{"formula": "rhombohedral Sb2Te3", "sg": "R-3m", "case": "+2.4% shear strain between [11-20] and [0001]", "xc": "rVV10", "strain energy per atom [meV per atom]": 1.645, "shearing stress [GPa]": 0.636}
{"formula": "AlB2-type yttrium disilicide", "case": "[1-100] axis strained uniaxially by +3.6%", "xc": "r2SCAN", "a-axis length [Å]": 4.147, "lattice parameter c [Å]": 4.014, "ρ [g/cm³]": 4.207, "average nearest-neighbor distance [Å]": 2.569, "shortest Y–neighbor distance in the first coordination shell [Å]": 3.038, "largest Y–ligand distance in the first coordination shell [Å]": 3.187, "measured": "unstrained YSi2 (P6/mmm): a = 3.83, c = 4.14 Å (diffraction); unstrained YSi2 (hexagonal, P6/mmm): density = 4.265 g/cm³ (X-ray)"}
{"formula": "GaPOS3", "sg": "P1", "case": "[001] axis strained uniaxially by +1.2%", "xc": "r2SCAN", "remark": "without LO-TO splitting", "highest-frequency Γ mode without LO–TO splitting [cm⁻¹]": 980}
{"formula": "cobalt", "sg": "R-3m", "xc": "PBEsol", "electronic DOS in a window of about ±0.2 eV centered on the Fermi energy [states/eV per atom]": 0.938, "average band velocity magnitude at E_F [10⁵ m/s]": 3.322, "spin polarisation near the Fermi level [%]": -65.92, "largest atomic spin magnetic moment [μB]": 1.616, "measured": "Co (P63/mmc): ordered moment = 1.71 μB (powder, for Co)"}
{"formula": "HfTiSi", "sg": "I4/mmm", "xc": "PBEsol", "bulk modulus B [GPa]": 145}
{"formula": "Co2NiGe2", "sg": "R3m", "case": "[11-20] axis strained uniaxially by +1.6%", "xc": "r2SCAN+SOC", "electronic DOS in a window of about ±0.2 eV centered on the Fermi energy [states/eV per atom]": 0.500}
{"formula": "MgAc2O4", "sg": "I4/mmm", "xc": "PBEsol", "ΔH_f [eV/atom]": -3.2}
{"formula": "CsInW2O8", "sg": "P-3m1", "case": "biaxially strained by -3% in the (10-10) plane, cell otherwise fixed", "xc": "GLLB-SC", "calculated lowest direct band-gap energy E_dir [eV]": 7.324}